Relaxed structures from a DFT study of Ir on Ti's site in Pb2ZrTiO6 (R3m)

They can include metastable forms and reference structures, such as a clean host or a free molecule. Learned potentials proposed many of the starting structures, and made any amorphous part.

A periodic cell (IrO78Pb26Ti12Zr13, charge +4, atomic moments summing to 0.9 μB), relaxed in r2SCAN:
130
Lattice="11.4679 -3.3105 4.7477 8.6009 1.6552 -9.4954 2.867 8.2762 9.4954" pbc="T T T"
O 9.968 2.394 -7.515
Ir 8.603 1.669 -6.383
O 7.211 0.924 -5.365
O 9.925 0.825 -5.332
O 15.772 0.797 -5.316
O 12.87 0.867 -5.314
O 8.664 3.222 -5.332
Pb 11.488 3.356 -4.729
Zr 17.15 0.04 -3.875
Zr 11.51 -0.004 -3.843
Zr 8.594 5.02 -3.846
O 12.986 -0.89 -2.854
O 15.679 -0.85 -2.855
O 5.729 1.771 -2.872
O 11.433 1.758 -2.858
O 17.164 1.776 -2.882
O 7.091 4.095 -2.858
O 10.134 4.129 -2.865
O 12.83 4.061 -2.884
O 18.781 -0.809 -2.801
Pb 8.591 1.664 -2.425
Pb 14.332 1.688 -2.418
Pb 11.443 6.634 -2.435
Ti 14.34 -1.626 -1.476
Ti 5.738 3.299 -1.493
Ti 11.453 3.314 -1.478
Ti 17.185 3.316 -1.477
O 8.629 0.027 -0.571
O 18.631 2.42 -0.579
O 4.269 2.507 -0.558
O 7.145 2.465 -0.555
O 12.894 2.478 -0.562
O 15.765 2.489 -0.559
O 10.032 7.427 -0.557
O 2.874 0.005 -0.541
O 14.356 0.002 -0.539
O 10.028 2.509 -0.539
O 11.498 4.979 -0.542
O 17.254 4.959 -0.538
O 12.892 7.47 -0.536
Pb 5.737 -0.002 -0.045
Pb 11.44 0.013 -0.022
Pb 17.141 0.046 0.004
Pb 8.601 4.989 -0.039
Pb 14.313 5.007 -0.034
Zr 2.894 1.667 0.865
Zr 8.592 1.684 0.897
Zr 14.308 1.683 0.901
Zr 11.456 6.629 0.863
Zr 17.229 6.615 0.88
O 11.484 -1.588 1.915
O 7.102 0.715 1.881
O 10.092 0.74 1.896
O 4.417 0.843 1.898
O 12.813 0.774 1.911
O 15.868 0.816 1.865
O 2.875 3.413 1.866
O 8.544 3.429 1.902
O 14.332 3.442 1.894
O 20.062 3.427 1.881
O 9.989 5.692 1.884
O 12.966 5.757 1.885
O 15.651 5.82 1.886
O 18.752 5.797 1.915
O 7.305 5.86 1.881
O 11.406 8.413 1.971
Pb 14.295 -1.66 2.305
Pb 8.605 -1.561 2.285
Pb 5.702 3.298 2.32
Pb 17.201 3.277 2.318
Pb 11.477 3.422 2.299
Pb 8.383 8.168 2.276
Pb 14.539 8.186 2.269
Ti 5.732 0.034 3.256
Ti 11.474 0.05 3.252
Ti 8.596 4.972 3.261
Ti 14.33 4.982 3.255
Ti 20.06 4.988 3.278
O 10.061 -0.892 4.188
O 12.863 -0.883 4.204
O 5.782 1.664 4.194
O 11.46 1.653 4.206
O 17.209 1.661 4.189
O 4.278 4.109 4.193
O 10.008 4.134 4.21
O 7.14 4.197 4.185
O 12.884 4.175 4.192
O 15.769 4.175 4.192
O 18.63 4.158 4.183
O 20.162 6.607 4.247
O 8.645 6.667 4.168
O 14.334 6.664 4.169
Pb 11.351 -3.135 4.371
Pb 14.335 1.644 4.719
Pb 8.605 1.702 4.725
Pb 5.703 6.609 4.733
Pb 17.219 6.599 4.712
Pb 11.473 6.63 4.758
Zr 5.746 3.334 5.644
Zr 17.167 3.301 5.615
Zr 11.467 3.352 5.619
Zr 8.553 8.271 5.653
O 12.943 2.384 6.631
O 15.665 2.443 6.643
O 7.3 2.494 6.646
O 5.71 5.082 6.638
O 11.453 5.096 6.622
O 17.287 5.069 6.622
O 12.834 7.395 6.619
O 10.144 7.454 6.609
O 10.017 2.363 6.65
O 4.391 7.436 6.659
O 7.1 7.394 6.651
Pb 11.454 0.261 7.008
Pb 8.555 4.997 7.081
Pb 14.33 5.003 7.069
Ti 14.337 1.654 8.007
Ti 5.707 6.626 8.034
Ti 11.466 6.657 8.007
O 12.878 0.81 8.913
O 14.326 3.302 8.933
O 7.155 5.77 8.933
O 10.025 5.844 8.943
O 12.899 5.802 8.929
O 15.778 5.783 8.915
O 18.66 5.799 8.923
Pb 11.476 3.371 9.485
Zr 14.339 4.967 10.355
O 12.862 4.089 11.424
O 8.485 6.723 11.383

A periodic cell (IrO78Pb26Ti12Zr13, charge -5), relaxed in r2SCAN:
130
Lattice="11.4679 -3.3105 4.7477 8.6009 1.6552 -9.4954 2.867 8.2762 9.4954" pbc="T T T"
O 6.632 1.118 -5.396
O 10.633 1.243 -5.354
O 8.363 3.496 -5.274
O 13.13 0.715 -5.144
Ir 8.642 1.038 -5.126
Pb 11.465 3.481 -4.839
Zr 17.074 0.079 -3.908
Zr 8.607 5.028 -3.865
Zr 11.368 0.042 -3.849
O 18.624 -0.862 -3.08
O 12.92 -0.927 -2.901
O 10.068 3.988 -2.857
O 12.818 4.09 -2.883
O 15.66 -0.882 -2.801
O 5.776 1.716 -2.767
O 17.257 1.717 -2.752
O 7.077 4.096 -2.826
O 11.5 1.695 -2.685
Pb 8.623 1.688 -2.576
Pb 14.259 1.783 -2.421
Pb 11.413 6.695 -2.431
Ti 14.333 -1.658 -1.467
Ti 11.447 3.302 -1.473
Ti 17.248 3.33 -1.477
Ti 5.784 3.365 -1.483
O 11.451 5.038 -0.665
O 2.942 0.03 -0.614
O 14.174 0.045 -0.566
O 4.367 2.462 -0.551
O 15.723 2.53 -0.557
O 17.056 5.003 -0.555
O 12.91 7.482 -0.558
O 12.968 2.627 -0.542
O 10.005 7.456 -0.529
O 8.517 -0.101 -0.389
O 18.565 2.649 -0.391
O 7.125 2.653 -0.393
O 10.166 2.588 -0.331
Pb 17.394 0.02 -0.135
Pb 5.783 -0.04 -0.015
Pb 11.535 -0.019 -0.037
Pb 14.429 4.845 -0.049
Pb 8.547 4.94 -0.011
Pb 11.443 9.904 0.011
Zr 2.956 1.769 0.818
Zr 14.389 1.632 0.89
Zr 8.599 1.663 0.855
Zr 11.495 6.511 0.855
Zr 17.166 6.626 0.929
O 1.398 0.808 1.65
O 11.394 8.29 1.752
O 11.496 -1.516 1.892
O 4.276 0.635 1.933
O 7.024 0.863 1.874
O 12.737 0.906 1.85
O 8.561 3.387 1.942
O 14.398 3.395 1.895
O 7.208 5.676 1.904
O 9.947 5.686 1.887
O 12.962 5.667 1.931
O 18.689 5.673 1.877
O 15.789 0.735 1.967
O 10.05 0.778 1.96
O 2.9 3.386 1.973
O 20.104 3.409 1.98
O 15.686 5.72 1.955
Pb 8.948 8.528 2.106
Pb 14.051 8.639 2.162
Pb 14.493 -1.675 2.272
Pb 8.583 -1.557 2.282
Pb 11.484 3.173 2.323
Pb 5.867 3.399 2.297
Pb 17.188 3.379 2.352
Ti 5.68 0.025 3.275
Ti 11.47 -0.012 3.278
Ti 8.658 4.992 3.273
Ti 14.3 5.01 3.274
Ti 20.043 4.98 3.276
O 7.25 -0.707 4.129
O 12.977 -0.736 4.15
O 10.058 -0.821 4.204
O 11.446 1.648 4.214
O 5.663 1.686 4.168
O 17.173 1.72 4.189
O 9.972 4.024 4.225
O 12.98 3.982 4.217
O 7.182 4.14 4.208
O 18.626 4.136 4.229
O 4.33 4.212 4.203
O 15.773 4.187 4.231
O 8.678 6.618 4.215
O 19.979 6.647 4.162
O 14.233 6.604 4.265
Pb 8.631 1.778 4.704
Pb 14.318 1.786 4.723
Pb 5.813 6.713 4.718
Pb 11.493 6.682 4.66
Pb 17.029 6.716 4.719
Zr 5.728 3.36 5.629
Zr 8.693 8.285 5.642
Zr 11.479 3.323 5.692
Zr 17.209 3.37 5.675
O 7.191 2.363 6.602
O 12.996 2.403 6.648
O 15.677 2.449 6.624
O 4.44 7.426 6.605
O 7.128 7.373 6.615
O 9.89 2.47 6.657
O 5.765 5.069 6.677
O 17.129 5.058 6.743
O 10.056 7.242 6.77
O 12.874 7.274 6.837
O 11.476 4.901 6.89
Pb 11.435 -0.561 6.964
Pb 8.664 5.06 7.097
Pb 14.327 5.075 7.077
Ti 14.325 1.685 8.022
Ti 5.752 6.627 8.007
Ti 11.476 6.601 8.059
O 14.331 3.349 8.95
O 15.615 5.899 8.93
O 10.01 5.707 9.018
O 7.192 5.869 8.983
O 12.988 0.848 9.067
O 12.81 5.724 9.105
O 18.373 5.776 9.158
Pb 11.486 3.417 9.446
Zr 14.339 4.982 10.414
O 12.839 4.065 11.425
O 8.713 6.722 11.411

A periodic cell (IrO36Pb12Ti5Zr6, charge -5), relaxed in r2SCAN with forces of up to 0.30 eV/Å left:
60
Lattice="5.7339 -6.621 -4.7477 -2.867 8.2762 -4.7477 5.7339 6.621 4.7477" pbc="T T T"
O 3.225 0.109 -7.903
O 4.277 2.771 -7.652
Ir 2.281 0.573 -6.14
O 5.706 -1.615 -5.376
Pb 5.202 3.058 -5.404
O 2.847 3.635 -5.373
O 7.249 5.935 -5.36
O 4.585 0.941 -5.324
O 4.358 5.913 -5.292
O 1.428 5.978 -5.216
Pb 0.311 3.292 -5.012
O 1.549 1.422 -4.482
Zr 8.556 4.863 -3.967
Zr 5.777 -0.053 -3.909
Zr 2.92 5.047 -3.878
O 1.303 4.115 -2.978
O 4.172 9.082 -2.991
O 7.247 9.185 -3.045
O 7.291 -0.894 -2.88
O 4.156 -0.815 -2.901
O 4.213 3.895 -2.863
O 7.004 4.153 -2.881
O 5.707 1.65 -2.787
O 2.756 6.791 -2.839
O 1.464 9.08 -2.809
Pb 5.633 -3.674 -2.658
Pb 8.849 1.462 -2.636
Pb 3.059 1.649 -2.582
Pb -0.154 6.474 -2.57
Pb 5.749 6.51 -2.572
Ti 5.788 3.267 -1.667
Ti 8.585 -1.653 -1.553
Ti 0.017 3.255 -1.594
Ti 2.901 -1.675 -1.52
Ti 2.858 8.277 -1.528
O 8.61 0.072 -0.666
O 4.411 7.55 -0.655
O 7.139 2.539 -0.596
O 1.5 2.596 -0.629
O 5.533 4.927 -0.607
O 2.917 9.983 -0.636
O 4.325 12.408 -0.59
O 2.803 0.012 -0.538
O 4.409 2.443 -0.539
O 10.135 2.491 -0.531
O 1.639 7.446 -0.408
Pb 8.649 4.908 -0.236
Pb 5.746 0.005 -0.093
Pb 3.015 5.001 -0.097
Pb 0.057 0.036 -0.019
Zr 2.976 1.707 0.743
Zr 5.89 6.637 0.69
Zr 8.551 1.721 0.766
O 3.041 3.489 1.83
O 4.196 5.925 1.754
O 7.166 5.603 1.861
O 5.491 8.363 1.955
O 4.307 10.803 1.953
O 8.655 3.275 2.094
Pb 5.824 3.426 2.262

A periodic cell (IrO36Pb12Ti5Zr6, charge -5), relaxed in r2SCAN with forces of up to 0.33 eV/Å left:
60
Lattice="5.7339 -6.621 -4.7477 -2.867 8.2762 -4.7477 5.7339 6.621 4.7477" pbc="T T T"
O 4.277 2.416 -7.792
O 3.331 3.64 -5.387
O 7.181 5.827 -5.391
O 4.436 0.68 -5.292
O 1.5 5.747 -5.35
Ir 2.281 1.935 -5.216
O 5.674 -1.771 -5.103
O 4.41 5.908 -5.125
Pb 3.097 -1.611 -5.009
Pb 5.655 3.304 -4.849
Pb 8.515 8.327 -4.7
Zr 8.65 4.823 -3.984
Zr 5.783 -0.008 -3.868
Zr 2.775 4.921 -3.846
O 8.564 6.624 -3.117
O 7.05 8.963 -3.01
O 5.7 1.775 -2.884
O 6.931 4.268 -2.911
O 2.869 6.724 -2.879
O 4.074 9.174 -2.927
O 7.203 -1.03 -2.814
O 4.213 -0.797 -2.811
O 1.184 4.188 -2.79
O 1.402 8.974 -2.821
Pb 2.953 1.629 -2.669
O 4.195 3.982 -2.729
Pb 6.078 6.698 -2.7
Pb -0.48 6.94 -2.609
Pb 5.588 -3.387 -2.523
Pb 8.847 1.592 -2.484
O 9.866 4.165 -2.529
Ti 2.848 8.192 -1.572
Ti 2.796 -1.66 -1.539
Ti 8.53 -1.652 -1.489
Ti 0.024 3.37 -1.476
Ti 5.729 3.359 -1.502
O 8.557 0.065 -0.651
O 7.264 2.654 -0.667
O 7.189 6.738 -0.722
O 4.376 7.568 -0.613
O 2.652 9.909 -0.65
O 4.31 12.393 -0.573
O 10.067 2.423 -0.492
O 1.445 2.541 -0.543
O 2.99 -0.161 -0.426
O 4.553 2.342 -0.395
O 5.475 4.863 -0.422
O 1.601 7.331 -0.435
Pb 5.55 -0.09 -0.095
Pb 2.965 5.062 -0.08
Pb 5.732 9.828 -0.121
Zr 2.88 1.691 0.732
Zr 8.477 1.726 0.805
Zr 5.833 6.665 0.819
O 4.148 5.886 1.783
O 2.993 3.378 1.891
O 8.704 3.374 1.946
O 5.528 8.402 1.933
O 7.216 5.767 1.976
Pb 5.531 3.239 2.191

A periodic cell (IrO36Pb12Ti5Zr6, charge +5), relaxed in HSE06 with forces of up to 0.32 eV/Å left:
60
Lattice="5.7339 -6.621 -4.7477 -2.867 8.2762 -4.7477 5.7339 6.621 4.7477" pbc="T T T"
O 3.154 0.187 -7.588
O 4.047 2.602 -7.526
Ir 2.87 1.623 -6.423
O 4.288 1.046 -5.392
O 2.603 3.103 -5.394
O 5.554 -1.667 -5.295
O 4.391 5.576 -5.301
O 1.522 5.883 -5.332
O 7.253 5.945 -5.259
Pb 2.878 -1.679 -4.685
Pb 5.761 3.335 -4.737
Zr 8.587 4.921 -3.902
Zr 2.891 5.012 -3.851
Zr 5.79 -0.016 -3.824
O 4.133 -0.744 -2.882
O 0.185 1.726 -2.862
O 4.289 3.937 -2.887
O 6.998 4.213 -2.876
O 1.231 4.321 -2.867
O 1.45 8.866 -2.859
O 7.106 -1.068 -2.807
O 5.855 1.744 -2.847
O 3.123 6.682 -2.827
O 7.196 8.788 -2.812
O 4.145 9.195 -2.837
Pb 5.85 -3.135 -2.464
Pb 2.892 1.587 -2.434
Pb 8.597 1.707 -2.445
Pb 0.113 6.478 -2.388
Pb 5.544 6.598 -2.405
Ti 2.889 -1.686 -1.452
Ti -0.006 3.276 -1.457
Ti 5.729 3.301 -1.498
Ti 2.847 8.315 -1.47
Ti 8.653 -1.679 -1.425
O 7.409 7.242 -0.705
O 2.671 -0.027 -0.55
O 10.132 2.302 -0.557
O 5.56 4.983 -0.599
O 1.482 7.308 -0.584
O 4.394 7.614 -0.561
O 8.457 -0.052 -0.515
O 4.353 2.367 -0.531
O 1.454 2.564 -0.541
O 7.203 2.581 -0.532
O 2.706 9.91 -0.509
O 4.402 12.263 -0.549
Pb 5.767 0.054 -0.068
Pb 2.86 4.858 -0.039
Pb 5.685 9.957 0.031
Zr 2.941 1.647 0.892
Zr 8.56 1.641 0.858
Zr 5.642 6.58 0.907
O 8.714 3.402 1.842
O 2.985 3.379 1.891
O 7.132 5.621 1.891
O 4.143 5.868 1.949
O 4.298 10.554 1.855
Pb 5.836 3.318 2.267
Pb 5.788 6.682 4.41

A periodic cell (IrO36Pb12Ti5Zr6, charge +4, net moment 1 μB), relaxed in HSE06 with forces of up to 0.15 eV/Å left:
60
Lattice="5.7339 -6.621 -4.7477 -2.867 8.2762 -4.7477 5.7339 6.621 4.7477" pbc="T T T"
O 2.989 0.193 -7.639
O 4.132 2.54 -7.496
Ir 2.848 1.634 -6.391
O 4.181 0.878 -5.409
O 5.652 -1.662 -5.295
O 2.711 3.107 -5.292
O 4.339 5.66 -5.32
O 1.462 5.81 -5.341
O 7.207 5.85 -5.278
Pb 2.873 -1.628 -4.672
Pb 5.806 3.347 -4.73
Zr 2.876 4.977 -3.878
Zr 8.611 4.951 -3.874
Zr 5.809 -0.01 -3.837
O 4.174 -0.797 -2.883
O 5.756 1.759 -2.869
O 4.361 4.076 -2.867
O 7.065 4.133 -2.867
O 1.275 4.223 -2.868
O 2.915 6.677 -2.855
O 1.498 8.984 -2.858
O 4.185 9.115 -2.854
O 7.149 -0.993 -2.806
O 7.258 8.965 -2.758
Pb 5.878 -3.134 -2.487
Pb 2.876 1.584 -2.423
Pb 8.635 1.729 -2.43
Pb 0.208 6.479 -2.438
Pb 5.532 6.504 -2.45
Ti 2.892 -1.692 -1.473
Ti 0.001 3.287 -1.455
Ti 5.724 3.276 -1.482
Ti 2.865 8.306 -1.461
Ti 8.652 -1.662 -1.439
O 7.297 7.31 -0.676
O 2.725 -0.02 -0.553
O 10.088 2.372 -0.566
O 5.624 4.949 -0.569
O 1.431 7.405 -0.569
O 4.326 7.494 -0.578
O 4.334 12.37 -0.565
O 8.548 -0.046 -0.507
O 4.314 2.413 -0.548
O 1.433 2.503 -0.549
O 7.174 2.495 -0.544
O 2.807 9.92 -0.523
Pb 5.764 0.045 -0.023
Pb 2.898 4.864 -0.027
Pb 5.707 9.923 0.038
Zr 2.909 1.638 0.91
Zr 8.574 1.642 0.85
Zr 5.661 6.583 0.88
O 8.613 3.42 1.825
O 2.904 3.402 1.865
O 7.172 5.704 1.895
O 4.182 5.811 1.941
O 5.833 8.355 1.865
O 4.333 10.618 1.871
Pb 5.822 3.294 2.291
Pb 5.848 6.6 4.43

A periodic cell (IrO36Pb12Ti5Zr6, charge +3, net moment 2 μB), relaxed in HSE06 with forces of up to 0.21 eV/Å left:
60
Lattice="5.7339 -6.621 -4.7477 -2.867 8.2762 -4.7477 5.7339 6.621 4.7477" pbc="T T T"
O 4.156 2.446 -7.555
Ir 2.853 1.657 -6.381
O 4.201 0.89 -5.382
O 5.69 -1.674 -5.297
O 2.865 3.232 -5.321
O 4.284 5.748 -5.318
O 1.386 5.814 -5.284
O 7.122 5.763 -5.281
Pb 5.785 3.356 -4.754
Zr 5.765 0.006 -3.851
Zr 2.855 4.92 -3.906
Zr 8.594 5.031 -3.87
O 4.147 -0.817 -2.88
O 5.68 1.752 -2.862
O 7.098 4.047 -2.876
O 4.396 4.129 -2.873
O 2.902 6.656 -2.882
O 4.192 9.088 -2.865
O 7.142 -0.954 -2.838
O 1.3 4.124 -2.847
O 8.609 6.739 -2.819
O 1.476 8.964 -2.845
O 7.269 9.037 -2.759
Pb 5.973 -3.193 -2.523
Pb 2.895 1.591 -2.459
Pb 8.629 1.838 -2.467
Pb 5.497 6.493 -2.476
Pb 0.237 6.598 -2.483
Ti 2.913 -1.692 -1.489
Ti -0.003 3.341 -1.49
Ti 5.734 3.288 -1.493
Ti 2.862 8.332 -1.478
Ti 8.65 -1.643 -1.444
O 2.712 -0.008 -0.572
O 10.019 2.434 -0.565
O 4.273 2.463 -0.552
O 5.694 4.959 -0.594
O 1.425 7.408 -0.565
O 4.304 7.454 -0.59
O 7.274 7.466 -0.622
O 4.291 12.378 -0.577
O 8.52 -0.053 -0.499
O 1.349 2.421 -0.537
O 7.145 2.482 -0.542
O 2.85 9.902 -0.533
Pb 0.195 0.152 -0.35
Pb 5.861 -0.026 -0.044
Pb 2.842 4.927 -0.023
Pb 8.569 4.963 0.037
Pb 5.657 9.922 0.013
Zr 2.955 1.647 0.861
Zr 8.613 1.643 0.853
Zr 5.633 6.589 0.874
O 2.757 3.375 1.862
O 8.528 3.411 1.854
O 4.166 5.727 1.91
O 7.142 5.72 1.876
O 5.73 8.32 1.89
O 4.319 10.629 1.867
Pb 5.895 3.346 2.282

A periodic cell (IrO36Pb12Ti5Zr6, charge +2, net moment 3 μB), relaxed in HSE06 with forces of up to 0.13 eV/Å left:
60
Lattice="5.7339 -6.621 -4.7477 -2.867 8.2762 -4.7477 5.7339 6.621 4.7477" pbc="T T T"
O 4.14 2.433 -7.498
Ir 2.851 1.653 -6.339
O 4.166 0.844 -5.274
O 1.314 5.726 -5.251
O 4.26 5.756 -5.282
O 5.583 -1.727 -5.204
O 2.773 3.178 -5.225
O 7.072 5.756 -5.246
Pb 3.108 -1.742 -4.869
Pb 5.949 3.399 -4.931
Pb 0.061 3.505 -4.842
Zr 5.818 0.017 -3.9
Zr 2.916 5 -3.918
Zr 8.648 5.029 -3.902
O 4.139 -0.857 -2.827
O 7.103 -0.939 -2.767
O 5.605 1.73 -2.821
O 1.282 4.084 -2.823
O 4.255 4.051 -2.788
O 7.01 4.134 -2.832
O 2.771 6.68 -2.845
O 1.379 8.989 -2.758
O 4.154 9.083 -2.822
O 8.51 6.703 -2.748
O 7.175 9.025 -2.703
Pb 6.052 -3.157 -2.602
Pb 3.175 1.825 -2.613
Pb 8.87 1.792 -2.562
Pb 0.311 6.803 -2.585
Pb 5.811 6.546 -2.487
Ti 2.967 -1.625 -1.538
Ti 8.696 -1.63 -1.515
Ti 5.832 3.31 -1.53
Ti 0.078 3.361 -1.521
Ti 2.94 8.342 -1.516
O 8.467 -0.063 -0.466
Pb 0.316 0.137 -0.472
O 1.296 2.412 -0.476
O 4.252 2.472 -0.534
O 7.07 2.455 -0.495
O 9.936 2.499 -0.53
O 5.618 4.948 -0.528
O 1.396 7.398 -0.535
O 4.228 7.41 -0.532
O 7.168 7.422 -0.534
O 2.742 9.866 -0.454
O 4.279 12.305 -0.534
O 2.714 -0.078 -0.448
Pb 5.998 0.047 -0.172
Pb 3.092 5.057 -0.157
Zr 2.971 1.696 0.817
Zr 5.796 6.65 0.844
Zr 8.687 1.635 0.856
O 2.735 3.37 1.927
O 8.468 3.394 1.879
O 4.151 5.757 1.902
O 4.273 10.626 1.918
O 5.596 8.286 2.004
O 7.055 5.705 2.068
Pb 6.024 3.424 2.175

A periodic cell (IrO36Pb12Ti5Zr6, charge +1, net moment 2 μB), relaxed in HSE06 with forces of up to 0.12 eV/Å left:
60
Lattice="5.7339 -6.621 -4.7477 -2.867 8.2762 -4.7477 5.7339 6.621 4.7477" pbc="T T T"
O 4.135 2.515 -7.592
Ir 2.833 1.654 -6.353
O 4.134 0.89 -5.294
O 1.321 5.78 -5.25
O 4.267 5.78 -5.275
O 7.081 5.75 -5.266
O 5.563 -1.711 -5.198
O 2.714 3.28 -5.215
Pb 3.095 -1.743 -4.863
Pb 5.979 3.347 -4.919
Pb 0.182 3.405 -4.872
Zr 5.831 -0.01 -3.885
Zr 2.934 4.953 -3.933
Zr 8.667 5.015 -3.897
O 2.751 6.696 -2.864
O 7.123 -0.913 -2.755
O 4.125 -0.824 -2.844
O 5.599 1.743 -2.845
O 1.248 4.144 -2.82
O 4.241 4.053 -2.754
O 6.982 4.146 -2.842
O 8.512 6.715 -2.823
O 1.384 8.994 -2.762
O 4.151 9.082 -2.816
O 7.169 9.033 -2.712
Pb 6.059 -3.254 -2.56
Pb 3.165 1.786 -2.576
Pb 8.888 1.796 -2.566
Pb 0.333 6.756 -2.597
Pb 5.863 6.506 -2.487
Ti 2.96 -1.62 -1.537
Ti 8.703 -1.624 -1.515
Ti 5.816 3.294 -1.517
Ti 0.075 3.367 -1.522
Ti 2.947 8.324 -1.518
O 2.724 -0.058 -0.476
O 8.482 -0.068 -0.45
O 1.314 2.446 -0.509
O 4.259 2.456 -0.54
O 7.086 2.464 -0.503
O 9.963 2.467 -0.52
O 5.604 4.932 -0.514
O 1.373 7.404 -0.547
O 4.2 7.392 -0.525
O 7.116 7.432 -0.531
O 4.272 12.337 -0.547
O 2.73 9.854 -0.444
Pb 0.314 0.111 -0.302
Pb 3.108 5.024 -0.156
Pb 5.987 -0.023 -0.132
Zr 8.666 1.631 0.847
Zr 2.948 1.683 0.852
Zr 5.804 6.652 0.855
O 2.747 3.401 1.909
O 8.492 3.395 1.873
O 4.157 5.767 1.906
O 5.597 8.346 1.942
O 7.078 5.685 2.022
O 4.231 10.636 1.976
Pb 6.021 3.437 2.197

A periodic cell (IrO36Pb12Ti5Zr6, net moment 1 μB), relaxed in HSE06 with forces of up to 0.18 eV/Å left:
60
Lattice="5.7339 -6.621 -4.7477 -2.867 8.2762 -4.7477 5.7339 6.621 4.7477" pbc="T T T"
O 4.229 2.461 -7.608
Ir 2.858 1.651 -6.366
O 5.672 -1.676 -5.28
O 4.285 0.807 -5.291
O 2.798 3.311 -5.289
O 1.445 5.817 -5.313
O 4.334 5.773 -5.291
O 7.189 5.822 -5.313
Pb 2.936 -1.558 -4.746
Pb 0.039 3.295 -4.727
Pb 5.699 3.315 -4.733
Pb 2.873 8.259 -4.713
Zr 5.766 -0.002 -3.859
Zr 2.85 4.946 -3.859
Zr 8.597 4.958 -3.851
O 4.192 -0.83 -2.861
O 5.685 1.754 -2.861
O 4.328 4.043 -2.861
O 7.03 4.115 -2.859
O 2.87 6.7 -2.865
O 1.486 9.009 -2.865
O 7.217 -0.92 -2.831
O 1.292 4.111 -2.845
O 8.585 6.709 -2.83
O 7.222 9.029 -2.834
O 4.197 9.065 -2.85
Pb 3.034 1.652 -2.45
Pb 5.725 -3.251 -2.384
Pb 8.778 1.678 -2.432
Pb 5.713 6.593 -2.379
Pb 0.058 6.689 -2.39
Ti 2.842 -1.662 -1.468
Ti 8.597 -1.636 -1.465
Ti 0.04 3.322 -1.468
Ti 5.778 3.29 -1.469
Ti 2.879 8.291 -1.469
O 2.83 -0.015 -0.561
O 4.307 2.438 -0.568
O 10.061 2.415 -0.55
O 1.436 7.43 -0.557
O 8.612 -0.017 -0.534
O 1.405 2.473 -0.548
O 7.156 2.494 -0.532
O 5.639 4.934 -0.549
O 7.135 7.385 -0.505
O 4.266 7.456 -0.547
O 2.821 9.924 -0.544
O 4.322 12.38 -0.536
Pb 0.017 0.079 -0.109
Pb 2.945 4.984 0.028
Zr 2.871 1.662 0.878
Zr 8.584 1.679 0.892
Zr 5.788 6.623 0.875
O 2.938 3.409 1.872
O 8.667 3.399 1.897
O 7.205 5.667 1.926
O 4.197 5.792 1.889
O 5.677 8.357 1.902
O 4.309 10.654 1.913
Pb 5.702 3.356 2.343

A periodic cell (IrO36Pb12Ti5Zr6, charge -1), relaxed in HSE06 with forces of up to 0.18 eV/Å left:
60
Lattice="5.7339 -6.621 -4.7477 -2.867 8.2762 -4.7477 5.7339 6.621 4.7477" pbc="T T T"
O 4.244 2.472 -7.61
Pb 2.802 4.922 -7.097
Ir 2.863 1.652 -6.374
O 5.687 -1.688 -5.279
O 4.387 0.814 -5.261
O 2.813 3.386 -5.257
O 4.345 5.79 -5.279
O 7.203 5.839 -5.329
O 1.447 5.858 -5.294
Pb 2.937 -1.522 -4.754
Pb 0.06 3.282 -4.733
Pb 5.622 3.266 -4.748
Pb 2.858 8.253 -4.715
Zr 5.766 0.002 -3.851
Zr 8.584 4.933 -3.871
Zr 2.848 4.952 -3.847
O 4.192 -0.804 -2.861
O 5.726 1.754 -2.854
O 4.335 4.04 -2.856
O 7.032 4.121 -2.857
O 2.91 6.728 -2.865
O 8.625 6.667 -2.866
O 1.483 9.004 -2.875
O 7.195 9.05 -2.873
O 4.194 9.09 -2.866
O 7.253 -0.924 -2.842
O 1.301 4.112 -2.843
Pb 3.008 1.652 -2.436
Pb 8.765 1.683 -2.434
Pb 5.765 6.63 -2.372
Pb -0.046 6.702 -2.369
Ti 2.84 -1.664 -1.471
Ti 8.574 -1.636 -1.475
Ti 0.039 3.323 -1.467
Ti 5.779 3.306 -1.481
Ti 2.877 8.268 -1.479
O 2.831 -0.004 -0.576
O 8.61 -0.005 -0.554
O 4.316 2.436 -0.577
O 10.062 2.421 -0.571
O 1.425 2.492 -0.56
O 5.647 4.938 -0.554
O 4.286 7.475 -0.553
O 2.817 9.925 -0.573
O 4.329 12.38 -0.551
O 7.168 2.516 -0.547
O 1.475 7.408 -0.55
O 7.134 7.369 -0.508
Pb 2.926 4.99 0.033
Zr 2.867 1.66 0.864
Zr 8.577 1.694 0.882
Zr 5.787 6.62 0.873
O 2.957 3.405 1.873
O 8.698 3.419 1.891
O 7.222 5.674 1.911
O 4.206 5.797 1.878
O 5.707 8.36 1.889
O 4.322 10.637 1.89
Pb 5.667 3.327 2.344
Pb 5.688 6.628 4.697
